DFT results

perovskite lanthanum titanium trioxide in Pnma, (001) slab, 8.3 Å thin film by DFT-PBEsol -> work function 2.7 eV
BN (boron nitride) in P-6m2, nanosheet, 1 layer thick by hybrid DFT (HSE06) -> theoretical band gap 5.6 eV; vs expt.: BN (P-6m2): optical gap = 5.83 eV (film, 1 layer, UV-vis absorption)
SrCaZrRuO6 in I-4 by DFT (r2SCAN) -> density of states within about 0.4 eV of the Fermi level 0.238 states/eV per atom, spin polarisation near the Fermi level -99.43 %, largest spin moment on one atom 1.126 μB
RuCuAl4 in R-3m by DFT (r2SCAN) -> lattice constant a 4.081 Å, lattice constant c 20.30 Å
Mg6Al3BS12 in Pm by DFT-PBE -> electron effective mass 2.34 electron masses
TiHfCN in R3m, point defect Mo_Hf, site fraction 1/7 by DFT (r2SCAN) -> substitution energy 2.4 eV
Y2Sc3AlN6 in C2/m, (010) slab, 9.7 Å thin film by DFT-PBE -> theoretical smallest direct gap 0.793 eV
nisbite (nickel diantimonide) by DFT-PBEsol -> volume 21 Å³ per atom; vs expt.: volume = 20.95 Å³/atom (diffraction)
GeBi2Se2Te2, point defect V_Ge^{×} in a sheet, supercell of 28 atoms by DFT-PBE -> height between the outermost atoms 10.84 Å, mean outward shift of the defect site's first shell of neighbours -0.217 Å, largest shift of a host atom 0.235 Å
Ti2AlN in P6_3/mmc, point defect Sn_Ti, site fraction 1/16 by PET-OMAD-S (machine-learned potential) -> substitution energy 4.0 eV
ordered BiTe0.5Se0.5 in P3m1 by PET-MAD-S 1.6+D3(BJ) (machine-learned potential) -> formation energy -0.3 eV per atom
Sc8InGaAl2N12 in P-1 by r2SCAN+rVV10 (remark: doubtful: it includes the strain energy of another functional's geometry) -> formation energy -1.7 eV per atom
hexagonal Ni3Sn, (0001) slab, 6.4 Å thin film by DFT-PBEsol (remark: doubtful: it includes the strain energy of another functional's geometry) -> surface energy 1.7 J/m²
FeCo5 in P-6m2, point defect Ni_Co (site 3 of 3), doped with 20% nickel by rVV10 -> density of states within about 0.4 eV of the Fermi level 1.130 states/eV per atom, spin polarisation near the Fermi level -51.25 %, net spin moment of the cell 9.443 μB, largest spin moment on one atom 2.353 μB
Ba3P4 in Fdd2, (010) slab, 4.6 Å thin film by CHGNet 0.3.0 (machine-learned potential) -> surface energy 0.2 J/m²
Ge2SiC in Cm, neutral Ge vacancy (next to 4 Ge), 32-atom cell by DFT-PBEsol -> mean outward shift of the defect site's first shell of neighbours -0.278 Å, largest shift of a host atom 0.457 Å
ordered K2Se1.5S1.5 in P1 by DFT-PBEsol -> formation energy -0.8 eV per atom
ordered Sb2Se1.5Te1.5 in C2/m, (010) slab, 4.1 Å thin film by PET-OMat-S (machine-learned potential) -> surface energy 0.1 J/m²
SnSi3C2Ge2 in P3m1, point defect Si_Ge^{×} (3-fold site), supercell of 32 atoms by GFN1-xTB (tight binding) -> density of states within about 0.4 eV of the Fermi level 0.106 states/eV per atom
ScInO3 in R-3, point defect Sn_In (site 2 of 2), doped with 25% tin by revTPSS -> theoretical widest gap near the Fermi level 2.468 eV, theoretical gap between filled and empty levels 0.000 eV
Fe4SbAs3S4 in P1 by DFT-PBE (remark: doubtful) -> hole mass (harmonic mean over directions) 1.553 m_e
LaLu3O4Cl4 in I4mm by SevenNet-l3i5 (machine-learned potential) (remark: doubtful: it relaxed to a cell whose proportions differ from the given one's by over 8%) -> bulk modulus 51 GPa
Cu2InGaO4 in P-3m1 by MACE-MPA-0 (machine-learned potential) -> lowest optical phonon at the zone centre (negative if imaginary) 44.69 cm⁻¹
TiPdSi2 in Pmn2_1, (100) slab, 7.8 Å thin film by PET-MAD-S 1.6 (machine-learned potential) -> surface energy 1.4 J/m²
epsilon-Ag3Sn in Pmmn, (100) surface, 4.9 Å film by DFT-PBE -> surface energy 0.6 J/m²
L10 NiFe in P4/mmm, (101) slab, 12.3 Å thin film by DFT-PBE -> density of states within about 0.2 eV of the Fermi level 0.819 states/eV per atom, spin polarisation near the Fermi level -57.80 %, largest spin moment on one atom 2.822 μB
Ta3Br8, nanosheet by DFT-PBEsol -> lattice constant a 6.994 Å, mean distance to the nearest neighbour 2.604 Å, height between the outermost atoms 3.748 Å, mean distance from Br to its 2 nearest neighbours 2.622 Å
Ge2Si in Imma, point defect Si_Ge^{×} (next to 2 Ge and 2 Si), supercell of 30 atoms by DFT-PBEsol -> mean outward shift of the defect site's first shell of neighbours -0.040 Å, largest shift of a host atom 0.041 Å
B3 aluminum phosphide by DFT-PBE -> volume 21 Å³ per atom
GaB5Sb3As3 in Cm by MACE-MPA-0 (machine-learned potential) -> volume 18 Å³ per atom
In3AsSb2 in P3m1, neutral Sb-on-As antisite, 24-atom cell, from the pure elements by PET-OMAD-S (machine-learned potential) -> formation energy 0.1 eV
2H-cadmium iodide by optB88-vdW -> theoretical smallest direct gap 2.424 eV; vs expt.: CdI2 (P63mc): smallest direct gap = 3.8 eV (at an unstated temperature, by optical reflectivity, on a single crystal)